Computed values

Hf2TiSe6 [P-3m1]; r²SCAN+rVV10; V/N: 24.2 A^3/atom
ZnHgAsBr [R3m, rhombohedral]; DFT-PBEsol; ΔH_f: -0.27 eV per atom
ZnAl2Se4 [Fd-3m]; WC (remark: doubtful: it includes the strain energy of another functional's geometry); ΔH_f: -0.84 eV per atom
InGaAl2P4 [Cm]; GFN1-xTB (tight binding); V/N: 22.7 A^3/atom
Au2Pb [Fd-3m, cubic], biaxial ε_∥ = +3.6%, (110) plane; DFT (LDA); V/N: 21.3 A^3/atom; vs experimental value: unstrained Au2Pb (Fd-3m): volume 20.75 Å³/atom (diffraction)
fluorite-type AuIn2; SevenNet-0 (machine-learned potential); V/N: 25.0 A^3/atom; vs experimental value: volume 22.91 Å³/atom (diffraction)
zinc blende GaP; DFT-PBEsol; density ρ: 4.155 g/cc; mean NN distance: 2.355 angstrom; a-axis length: 5.440 angstrom; average distance from the P site to its 4 nearest neighbors: 2.355 angstrom; vs experimental value: density 4.13 g/cm³ (zincblende, 300 K), a = 5.45 Å (cubic, 298 K)
TaNb5N6 [P-6m2, hexagonal]; DFT-r2SCAN (remark: doubtful: it includes the strain energy of another functional's geometry); ΔH_f: -1.31 eV per atom
YZrPt4 [F-43m, cubic]; optB86b-vdW; density of electronic states g(E) within roughly 0.2 eV on either side of the Fermi level: 0.624 states/eV per atom
GaAlAsSb [Pmm2, orthorhombic]; rev-vdW-DF2; V/N: 26.4 A^3/atom
NbTi2C2Si [P-6m2, hexagonal]; DFT (LDA) (remark: doubtful: the average over energy may be far from the value at the Fermi level itself, and can even change the other way); density of electronic states g(E) within roughly 0.4 eV on either side of the Fermi level: 0.370 states/eV per atom
HgSiNP [P3m1, trigonal]; DFT-PBE; a-axis length: 3.638 angstrom; length of lattice vector c: 6.194 angstrom; density ρ: 6.401 g/cc; mean NN distance: 2.003 angstrom
GeS, 2D slab, -1% in-plane biaxial strain; DFT-PBE; lowest optical phonon frequency at Γ (imaginary shown as negative): 84.02 cm-1
PbCd2S3 [Imm2, orthorhombic]; SevenNet-l3i5 (machine-learned potential); V/N: 29.2 A^3/atom
Zn2Cd2Se3Te [P3m1]; DFT-PBEsol; calculated E_gap: 0.45 eV
WSeTe [P63mc]; PBE+D3(BJ); ΔH_f: -0.29 eV per atom
ZrTaN2 [R-3m, rhombohedral], at p = 6 GPa; PET-OMat-S (machine-learned potential); V/N: 11.2 A^3/atom
β-Mn2V2O7 [C2/m], +2.4% uniaxial strain along [010], other dimensions held; vdW-DF; magnetic moment per atom: 0.91 μB per atom
Zr2NbO6 [P-3m1, trigonal]; SevenNet-0 (machine-learned potential); ΔH_f: -2.97 eV per atom
W3MoSi8 [P2/m, monoclinic]; PET-OMat-S (machine-learned potential); ΔH_f: -0.37 eV per atom
ZrWO5 [Pmn21]; DFT-PBEsol; V/N: 14.3 A^3/atom
antifluorite Li2Se [Fm-3m]; PBE+D3; calculated minimum direct band gap: 3.552 eV
zinc blende SiGe; DFT-PBE; V/N: 22.1 A^3/atom
scacchite (MnCl2); rev-vdW-DF2 (remark: not the ground state); G_Hill: 12.02 GPa; E_Hill: 30.97 GPa; C11: 65.75 GPa; C12: 21.79 GPa; C13: 10.79 GPa; C33: 26.84 GPa
GeHfN2 [R-3m]; rVV10; directionally averaged hole effective mass (harmonic mean): 0.256 m_e
LaAg2 [P6/mmm, hexagonal]; MACE-MPA-0 (machine-learned potential) (remark: without LO-TO splitting); highest Γ-point phonon frequency: 135 cm-1
W2SeTe3 [P3m1], at 3 GPa; PBE+D3(BJ); calculated minimum direct band gap: 1.045 eV
LiCuS [P6_3/mmc, hexagonal], biaxial ε_∥ = +1%, (0001) plane; LDA (VWN); average electron effective mass: 0.14 m_e
Mg10CdPb [P-62m]; PET-OMat-S (machine-learned potential); ΔH_f: -0.03 eV per atom
La2ScAlO6 [P4/mcc, tetragonal]; SevenNet-l3i5 (machine-learned potential); ΔH_f: -3.37 eV per atom
Mo3B [Cmcm, orthorhombic]; DFT-PBE; ΔH_f: -0.19 eV per atom
GaScO3 [R3c], -1.6% uniaxial strain along [11-20]; DFT-PBE; a-axis length: 5.237 angstrom; length of lattice vector c: 14.02 angstrom; density ρ: 4.926 g/cc; mean NN distance: 1.972 angstrom; shortest O nearest-neighbour distance: 1.943 angstrom; longest O–neighbour distance in the first coordination sphere: 2.198 angstrom